Calculated properties

monoclinic La2O(CN2)2 (space group C2/c, #15); r²SCAN+rVV10; energy of formation -1.47 eV/atom
NbO(PO4) (space group P4/nmm); DFT-PBE; density 3.82 g/cm³; energy above competing phases 25 meV/atom; cohesive energy 6.19 eV/atom
monoclinic Sb2AsTe2 (space group C2/m, #12); r²SCAN+rVV10; volume 30.5 Å³/atom
rhombohedral AuGa2O4H (space group R-3m, #166); DFT-r2SCAN; net moment 0.00 μB/atom
hexagonal PmHBr2 (space group P63/mmc, #194); rev-vdW-DF2; volume 23.5 Å³/atom
CrCoB2 (space group Amm2); DFT-PBEsol; density 6.95 g/cm³; states at Fermi level 0.71 per eV per atom
orthorhombic potassium aurate (KAuO2) (space group Cmce, #64); DFT-r2SCAN; volume 16.5 Å³/atom; vs experimental value: KAuO2 (Pmmm): volume = 15.75 Å³/atom (diffraction)
tetragonal Ta4SiH5 (space group P4/nmm, #129); DFT-r2SCAN; net moment 0.00 μB/atom
cubic Cs2KAsF6 (space group Fm-3m, #225); DFT-HSE06; net moment 0.00 μB/atom
orthorhombic Ba5Pt5Ga (space group Amm2, #38); DFT-r2SCAN; energy of formation -0.82 eV/atom
hexagonal LiYSi (space group P-62m, #189); DFT-r2SCAN; net moment 0.00 μB/atom
orthorhombic La3B2N4 (space group Immm, #71); r²SCANh; density 6.43 g/cm³; energy above competing phases -15 meV/atom; vs experimental value: density = 6.43 g/cm³ (orthorhombic, single crystal, calculated from X-ray cell, X-ray diffraction)
Ra2MnReO6 (space group Fm-3m); DFT-r2SCAN; energy of formation -2.42 eV/atom
triclinic CuCrCl4 (space group P1, #1); DFT-r2SCAN; net moment 0.50 μB/atom
tetragonal Na2Ir4CdGe3 (space group P4mm, #99); DFT-r2SCAN; density 10.38 g/cm³; cohesive energy 4.56 eV/atom; states at Fermi level 0.28 per eV per atom
orthorhombic CaCuO2Br (space group Cmmm, #65); r²SCANh; energy of formation -1.69 eV/atom
orthorhombic Li2CdHfS4 (space group Pmn21, #31); DFT-r2SCAN; volume 23.1 Å³/atom
cubic calcium oxide (CaO) (space group I-43m, #217); DFT-r2SCAN; net moment 0.00 μB/atom
LuY2P3 (space group P-3m1); DFT-r2SCAN; computed band gap 0.00 eV
orthorhombic RbYbBr3 (space group Pnma, #62); DFT-PBE; volume 36.5 Å³/atom
orthorhombic YFe6Al6 (space group Immm, #71); DFT-r2SCAN; volume 14.2 Å³/atom
half-Heusler MnPdSb (space group F-43m); DFT-r2SCAN; density 7.62 g/cm³; energy above competing phases 242 meV/atom; cohesive energy 3.53 eV/atom; states at Fermi level 0.36 per eV per atom
triclinic Lu2Hf5O13 (space group P1, #1); DFT-HSE06; net moment 0.00 μB/atom
rhombohedral K3Ag3As2 (space group R-3m, #166); HSEsol; volume 27.2 Å³/atom; vs experimental value: volume = 27.64 Å³/atom (diffraction)
orthorhombic potassium yttrium tetrafluoride (KYF4) (space group Cmcm, #63); DFT-r2SCAN; computed band gap 7.09 eV
tetragonal Y12Pd2In3 (space group I4/mmm, #139); DFT-r2SCAN; volume 28.6 Å³/atom
tetragonal LiYVO4 (space group P4/nmm, #129); r²SCAN+U; net moment 0.00 μB/atom
orthorhombic Hf3TeSe2S3 (space group Cmc21, #36); r²SCAN+rVV10; energy of formation -1.57 eV/atom
monoclinic Ag2CuMnO4 (space group C2/m, #12); r²SCAN+U; largest atomic moment 2.70 μB; magnetisation 0.24 T; lead of parallel spins over the best other order -47 meV per magnetic atom
YAgGe (space group P63mc); DFT-r2SCAN; energy of formation -0.68 eV/atom
rhombohedral MnAl2O(BO3)2 (space group R-3, #148); r²SCAN+U; energy of formation -2.88 eV/atom
cubic PdGeS (space group P213, #198); DFT-HSE06; computed least direct gap 1.09 eV